Cs2NaGaF6 (space group Fm-3m) / DFT (PBE) / shear modulus (Hill average): 15.91 GPa / Young's modulus (Hill average): 41.41 GPa / elastic constant C11: 47.60 GPa / elastic constant C12: 28.36 GPa / elastic constant C44: 22.28 GPa
ZrSi2O6 (space group C2) / HSE06 hybrid DFT / calculated band gap: 6.94 eV
Be2InN2Cl (space group P-6m2) / DFT (PBE) / density: 4.782 g/cm³ / mean distance to the nearest neighbour: 1.978 Å / lattice constant a: 3.062 Å / lattice constant c: 8.397 Å / mean distance from the In site to its 6 nearest neighbours: 2.362 Å
ZrSi5N8 (space group Pm) / CHGNet 0.3.0 (machine-learned potential) / volume: 11.8 Å³/atom
ordered InTe0.5S0.5 (space group R-3m) / PBEsol+D3(BJ) / calculated band gap: 0.00 eV
InAsS2 (space group P-6m2) / DFT (PBE) (remark: without LO-TO splitting) / highest zone-center phonon frequency: 301 cm-1
Ag2Hg (space group P6/mmm) / DFT-LDA / density of states within about 0.2 eV of the Fermi level: 0.323 states/eV per atom / mean Fermi velocity: 11.76 10⁵ m/s
Li2TaSbO6 (space group R3) / HSE06@PBE / calculated band gap: 4.97 eV
ordered Sc0.75Al0.25N (space group Pm-3m) / PET-OMAD-S (machine-learned potential) / formation energy: -1.80 eV/atom
AgIn (space group Pm-3m) / r2SCAN meta-GGA / volume: 20.7 Å³/atom
VSi5C6 (space group P-4m2), +2.25% uniaxial strain parallel to [001] / DFT (PBEsol) / volume: 10.7 Å³/atom
Fe3Co4Ni5 (space group Pmmm) / r2SCAN meta-GGA / net magnetic moment: 1.58 μB/atom
NiCu7In4 (space group P-3m1), at 4 GPa / revTPSS / density of states within about 0.4 eV of the Fermi level: 0.259 states/eV per atom
YTaPt2 (space group Amm2) / SevenNet-0 (machine-learned potential) / lowest optical phonon at the zone centre (negative if imaginary): 56.44 cm⁻¹
ordered CuAlS1.5Se0.5 (space group C2) / PET-MAD-S 1.6+D3(BJ) (machine-learned potential) / lowest optical phonon at the zone centre (negative if imaginary): 63.80 cm⁻¹
Ga4Al2P3As3 (space group Cm) / DFT (PBE) / formation energy: -0.43 eV/atom
CaH2O2, freestanding sheet, at the lattice parameters of CdH2O2 / DFT (PBEsol) / ionization energy: 4.80 eV
wurtzite boron monophosphide / DFT (PBEsol) / volume: 11.6 Å³/atom; vs experiment: BP (F-43m): volume 11.77 Å³/atom (diffraction)
ordered Ge0.5Si2.5N4 (space group I-4), under biaxial strain of +2% in the (110) plane / HSE06@PBE / calculated smallest direct gap: 5.041 eV
YSc2N3 (space group Cmcm) / MACE-MPA-0 (machine-learned potential) / formation energy: -1.83 eV/atom
ordered CdSe0.5Te0.5 (space group R3m), under biaxial strain of +1.5% in the (0001) plane / r2SCAN meta-GGA / calculated band gap: 0.59 eV
antifluorite dirubidium telluride (space group Fm-3m) / PBE+D2 (remark: without LO-TO splitting) / highest zone-center phonon frequency: 106 cm-1
YPtMg (space group P-62m) / DFT (PBEsol) / formation energy: -0.92 eV/atom
TiFe3O6 (space group R3), -1% biaxial strain in the (0001) plane / DFT-LDA / volume: 9.4 Å³/atom
SrAl4 (space group I4/mmm) / r2SCAN meta-GGA / density of states within about 0.2 eV of the Fermi level: 0.231 states/eV per atom / melting point: 1331 K; vs experiment: melting point 1040 °C (congruent)
Ba4Bi3 (space group I-43d), under biaxial strain of +0.75% in the (111) plane / CHGNet 0.3.0 (machine-learned potential) / volume: 45.3 Å³/atom; vs experiment: unstrained Ba4Bi3 (I-43d): volume 41.94 Å³/atom (diffraction)
In2B2N3P (space group P-6m2) / rev-vdW-DF2 / volume: 16.2 Å³/atom
ordered In0.25Ga0.75N (space group P3m1), -3% strain along [0001], no Poisson relaxation / mBJ / hole mass (harmonic mean over directions): 0.747 m_e
Sc5GaN6 (space group P2/m) / SevenNet-l3i5+D3(BJ) (machine-learned potential) / formation energy: -1.78 eV/atom
MgCr6Al2GaAs3 (space group P-6m2), +1% biaxial strain in the (0001) plane / PET-OMAD-S (machine-learned potential) / volume: 13.9 Å³/atom
ordered InAs0.75P0.25 (space group P-43m), +2.25% uniaxial strain parallel to [001] / CHGNet 0.3.0 (machine-learned potential) / energy relative to the unstrained cell: 0.200 meV/atom / uniaxial stress, positive in tension: 0.213 GPa
Pb2FeNbO6 (space group Amm2), at the lattice parameters of Ba2FeNbO6 / DFT (PBE) / mean distance to the nearest neighbour: 2.031 Å / mean distance from the Pb site to its 12 nearest neighbours: 2.926 Å